DFT results

Bi3S5 (C2/m); r2SCAN+rVV10; ΔE_f -0.34 eV per atom
Mo₂O₃ (P6₃22), double counting: following, kelvin: 600; r2SCAN+DMFT at 600 K; magnetic-ion share of the DMFT DOS at the gap edge where that share is smaller (0 if gapless or if a wide band sets the gap) 0.00 %
IrSr₂O₅ (Pna2₁); HSE06; calculated band-gap energy 2.12 eV
Zr2SiN4 (Cmmm); r²SCAN; total magnetic moment per atom 0.00 μB/atom
PtSeO5 (P21/c); r2SCAN+rVV10; total magnetic moment per atom 0.00 μB/atom
SnSc₂SiSe₆ (P-1); r2SCAN+rVV10; cell volume per atom 27.5 Å³/atom
Co₂MnO₆H (Pmn2₁); r2SCAN+rVV10; total magnetic moment per atom 0.20 μB/atom
TaNb2Te5 (C2/m); r2SCAN+rVV10; density ρ 7.74 g cm⁻³; E_compound − E_competing phases 23 meV/atom; E_coh per atom 4.79 eV per atom; total density of states (TDOS) at E_F 0.48 per eV per atom
GaInCa₂ON₂ (Pnma); r²SCAN; ΔE_f -1.29 eV per atom
MnAlBO5 (P21/c); r2SCAN+U; cell volume per atom 8.6 Å³/atom
Zr₃Fe₃Mn₂Y₄Sr₄O₂₄ (P2₁/c); HSE06; calculated band-gap energy 0.00 eV
Mo₄O₅ (I4₁/amd); r²SCAN; K_0 156 GPa
Zr₂Hf (P6₃/mmc); r²SCAN; cell volume per atom 23.1 Å³/atom
NiCo₃ (I4/mmm); r²SCAN; shear modulus μ 102 GPa; Young's modulus 265 GPa
TaAg₂XeF₁₁ (Cm); r2SCAN+rVV10; K_0 39 GPa
GaNbO4 (I41/a); r²SCAN; density ρ 6.25 g cm⁻³; E_compound − E_competing phases 32 meV/atom; E_coh per atom 5.97 eV per atom
SrMn3O4 (Cc), (001) surface; r2SCAN+U; specific surface energy 0.92 J m⁻²
Na₂Se₂O₇ (P-1); GW (G0W0@r2SCAN); calculated band-gap energy 7.10 eV
Nb2Se5 (P21/m); r2SCAN+rVV10; density ρ 5.97 g cm⁻³; E_compound − E_competing phases 13 meV/atom; E_coh per atom 4.74 eV per atom; total density of states (TDOS) at E_F 0.25 per eV per atom
RuGaO₄ (P2₁/c); r2SCAN+rVV10; largest atomic magnetic moment 1.40 μ_B; net magnetization 0.00 T; energy advantage of parallel spin alignment over the best alternative arrangement -159.9 meV per magnetic atom
NiSb₃O₆ (P1); r2SCAN+U+rVV10; cell volume per atom 15.6 Å³/atom
VHfAlO₆ (P2₁/c); r²SCAN; density ρ 6.65 g cm⁻³; E_compound − E_competing phases 29 meV/atom; E_coh per atom 6.66 eV per atom
AuKO₂ (Cmcm); r²SCAN; cell volume per atom 19.1 Å³/atom; vs lab value: AuKO2 (Pmmm): volume 15.75 Å³/atom (diffraction)
CoCuSe₂ (I-42d); r2SCAN+rVV10; calculated band-gap energy 0.00 eV
Tl2Hg3Cd5Te9 (Cm); r2SCAN+rVV10; K_0 38 GPa
LaBiZnO4 (C2/c); r2SCAN+rVV10; cell volume per atom 15.9 Å³/atom
SnGeO (Cmcm); r2SCAN+rVV10; density ρ 6.10 g cm⁻³; E_compound − E_competing phases 64 meV/atom; total density of states (TDOS) at E_F 0.06 per eV per atom
Sc2S5 (C2); r2SCAN+rVV10; cell volume per atom 19.6 Å³/atom
VRu2B (Cmce); PET-OMat, harmonic, on a structure that the potential relaxed and DFT didn't; minimum optical mode frequency at Γ from a machine-learning force field (MLFF, imaginary modes negative) 102 cm⁻¹; highest zone-centre mode wavenumber from an ML force field neglecting LO/TO splitting 642 cm⁻¹; MLIP-predicted frequency of the softest cell-doubling mode (negative for an unstable mode) 57 cm⁻¹; largest imaginary phonon frequency from a machine-learning potential (given as negative, 0 if none) 0 cm⁻¹; maximum phonon frequency (machine-learning potential) 643 cm⁻¹; MLIP-predicted mean phonon wavenumber 277 cm⁻¹
In₂Ag₅La (P4/mmm); r²SCAN; ΔE_f -0.13 eV per atom
V₂TiO₄ (P-3m1); r2SCAN+U; density ρ 4.31 g cm⁻³; E_compound − E_competing phases 170 meV/atom
Co₆Si₂B (P-62m); r²SCAN; density ρ 7.73 g cm⁻³; E_compound − E_competing phases 45 meV/atom; E_coh per atom 5.09 eV per atom; total density of states (TDOS) at E_F 0.48 per eV per atom